Computed values

Task: estimate the r2SCAN+U+rVV10 result for MnSbF8 (space group C2, No. 5).
Answer: largest atomic moment 3.15 μB, magnetisation 0.00 T and lead of parallel spins over the best other order -1 meV per magnetic atom

Q: What does r2SCAN+U give for Mo2O5 (molybdenum(V) oxide) (space group Cmmm, No. 65)?
A: The largest atomic moment is 0.66 μB, the magnetisation is 0.25 T, the size of the spin polarisation at Fermi level is 100 % and the lead of parallel spins over the best other order is 7 meV per magnetic atom.

Task: estimate the DFT (r2SCAN) result for the Ni-Pt-Zn compound Ni3Pt5Zn2 (space group Cmmm, No. 65).
Answer: largest atomic moment 0.90 μB, magnetisation 0.29 T, size of the spin polarisation at Fermi level 55 % and lead of parallel spins over the best other order 4 meV per magnetic atom

Q: What does r2SCAN+U give for LiNiO2 (lithium nickelate) (space group C2/m, No. 12)?
A: The largest atomic moment is 0.97 μB, the magnetisation is 0.00 T and the lead of parallel spins over the best other order is -6.4 meV per magnetic atom.

Q: What does DFT (r2SCAN) give for the rubidium lithium osmium oxide RbLiOs2O6 (space group P63/mmc, No. 194)?
A: The largest atomic moment is 0.82 μB, the magnetisation is 0.00 T and the lead of parallel spins over the best other order is -103 meV per magnetic atom.

Q: What does r2SCAN+U give for the lutetium iron fluoride LuFeF6 (space group Fm-3m, No. 225) (remark: the magnetic order is undecided)?
A: The largest atomic moment is 4.12 μB, the magnetisation is 0.00 T and the lead of parallel spins over the best other order is -3 meV per magnetic atom.

Task: estimate the DFT (r2SCAN) result for the Eu-Cu-In compound EuCuIn4 (space group Cmcm, No. 63).
Answer: largest atomic moment 6.86 μB, magnetisation 0.00 T, size of the spin polarisation at Fermi level 0.0 % and lead of parallel spins over the best other order -4 meV per magnetic atom

Task: estimate the DFT (r2SCAN) result for Ti2SbTe (space group P-3m1, No. 164).
Answer: largest atomic moment 1.34 μB, magnetisation 0.00 T, size of the spin polarisation at Fermi level 0.0 % and lead of parallel spins over the best other order -59 meV per magnetic atom

Q: What does DFT-PBE give for the lanthanum uranium oxide LaUO4 (space group C2/c, No. 15)?
A: The largest atomic moment is 0.84 μB, the magnetisation is 0.13 T and the lead of parallel spins over the best other order is 3 meV per magnetic atom.

Task: estimate the r2SCAN+U result for CeSiBO5 (space group P31, No. 144) (remark: the magnetic order is undecided).
Answer: largest atomic moment 0.95 μB, magnetisation 0.13 T and lead of parallel spins over the best other order 0.0 meV per magnetic atom

Q: What does DFT (r2SCAN) give for the barium osmium oxide BaOsO3 (space group Pm-3m, No. 221)?
A: The largest atomic moment is 0.85 μB, the magnetisation is 0.00 T, the size of the spin polarisation at Fermi level is 0.0 % and the lead of parallel spins over the best other order is -5 meV per magnetic atom.

Task: estimate the r2SCAN+U result for Y3Fe2O3(BO3)3 (space group R3, No. 146).
Answer: largest atomic moment 3.79 μB, magnetisation 0.00 T and lead of parallel spins over the best other order -154 meV per magnetic atom

Q: What does PBE+U give for distorted rutile CrF2 (space group P21/c)?
A: The largest atomic moment is 3.11 μB, the magnetisation is 0.00 T and the lead of parallel spins over the best other order is -1 meV per magnetic atom.
Experiment gives it an ordered moment of 3.96 μB (distorted rutile, for Cr).

Q: What does DFT (r2SCAN) give for MnPtO3 (space group R3c)?
A: The largest atomic moment is 3.90 μB, the magnetisation is 0.00 T and the lead of parallel spins over the best other order is -55.4 meV per magnetic atom.

Q: What does DFT (r2SCAN) give for CrFeCoAl (space group F-43m)?
A: The largest atomic moment is 2.26 μB, the magnetisation is 0.49 T and the size of the spin polarisation at Fermi level is 82 %.
Experiment gives CrFeCoAl (alloy, Pm-3m) a saturation moment per atom of 0.5175 μB (saturation magnetization at 5 K).

Q: What does r2SCAN+rVV10 give for LaLuBi (space group I4/mmm) (remark: the magnetic order is undecided)?
A: The largest atomic moment is 0.34 μB, the magnetisation is 0.00 T, the size of the spin polarisation at Fermi level is 0.0 % and the lead of parallel spins over the best other order is -3 meV per magnetic atom.

Q: What does DFT (r2SCAN) give for the lanthanum chromium technetium oxide La5Cr3Tc3O18 (space group P1, No. 1)?
A: The largest atomic moment is 2.28 μB, the magnetisation is 0.00 T and the lead of parallel spins over the best other order is -155 meV per magnetic atom.

Task: estimate the r2SCAN+rVV10 result for FePS4 (space group P21/m).
Answer: largest atomic moment 2.73 μB, magnetisation 0.29 T and lead of parallel spins over the best other order 5 meV per magnetic atom

Task: estimate the DFT (r2SCAN) result for the lithium europium indium antimonide Li4Eu2InSb (space group R-3m, No. 166).
Answer: largest atomic moment 6.91 μB, magnetisation 0.00 T, size of the spin polarisation at Fermi level 0.0 % and lead of parallel spins over the best other order -26 meV per magnetic atom

Q: What does r2SCAN+rVV10 give for GdIrZn3Ga (space group Cmcm) (remark: the magnetic order is undecided)?
A: The largest atomic moment is 7.10 μB, the magnetisation is 0.00 T, the size of the spin polarisation at Fermi level is 0.0 % and the lead of parallel spins over the best other order is -1 meV per magnetic atom.

Task: estimate the r2SCAN+U result for the manganese iron oxide MnFeO2 (space group Pnma, No. 62).
Answer: largest atomic moment 4.08 μB, magnetisation 0.00 T and lead of parallel spins over the best other order -71 meV per magnetic atom

Q: What does r2SCAN+U give for the nickel rhodium chloride NiRhCl6 (space group P312, No. 149)?
A: The largest atomic moment is 1.63 μB, the magnetisation is 0.06 T, the size of the spin polarisation at Fermi level is 99 % and the lead of parallel spins over the best other order is 21 meV per magnetic atom.

Task: estimate the r2SCAN+rVV10 result for MnCrTe2Br (space group Pnma, No. 62).
Answer: largest atomic moment 4.41 μB, magnetisation 0.71 T and lead of parallel spins over the best other order 32 meV per magnetic atom

Task: estimate the r2SCAN+rVV10 result for the potassium manganese iron phosphide KMnFeP2 (space group Cmme, No. 67).
Answer: largest atomic moment 3.53 μB and magnetisation 0.00 T

Q: What does r2SCAN+U give for Li3MnSn2O7 (space group C2/c)?
A: The largest atomic moment is 3.36 μB, the magnetisation is 0.00 T and the lead of parallel spins over the best other order is -5 meV per magnetic atom.

Q: What does r2SCAN+rVV10 give for Co3Ni2Zn (space group C2/m)?
A: The largest atomic moment is 1.94 μB, the magnetisation is 1.12 T, the size of the spin polarisation at Fermi level is 61 % and the lead of parallel spins over the best other order is 61 meV per magnetic atom.

Q: What does r2SCAN+U+rVV10 give for the cesium molybdenum bromide CsMoBr3 (space group C2/c, No. 15)?
A: The largest atomic moment is 2.94 μB, the magnetisation is 0.00 T and the lead of parallel spins over the best other order is -76 meV per magnetic atom.

Q: What does r2SCAN+rVV10 give for CoMn2O4 (cobalt manganite) (space group I41/amd, No. 141)?
A: The largest atomic moment is 3.28 μB, the magnetisation is 0.79 T, the size of the spin polarisation at Fermi level is 100 % and the lead of parallel spins over the best other order is -117 meV per magnetic atom.
As measured, CoMn2O4 (spinel) has a saturation moment per atom of 0.014 μB (4 K).

Q: What does r2SCAN+rVV10 give for FeHfCl6 (space group R-3)?
A: The largest atomic moment is 3.54 μB, the magnetisation is 0.26 T and the lead of parallel spins over the best other order is 237 meV per magnetic atom.

Task: estimate the r2SCAN+U result for the cesium niobium vanadium bromide Cs2NbVBr6 (space group P-3m1, No. 164).
Answer: largest atomic moment 2.50 μB and magnetisation 0.00 T

Q: What does DFT (r2SCAN) give for BaCu2Fe2S5 (space group Imma)?
A: The largest atomic moment is 2.94 μB, the magnetisation is 0.00 T, the size of the spin polarisation at Fermi level is 0.0 % and the lead of parallel spins over the best other order is -343 meV per magnetic atom.

Task: estimate the DFT (r2SCAN) result for Mg2SiN3 (space group Cmc21).
Answer: largest atomic moment 0.29 μB, magnetisation 0.17 T, size of the spin polarisation at Fermi level 98 % and lead of parallel spins over the best other order 16 meV per magnetic atom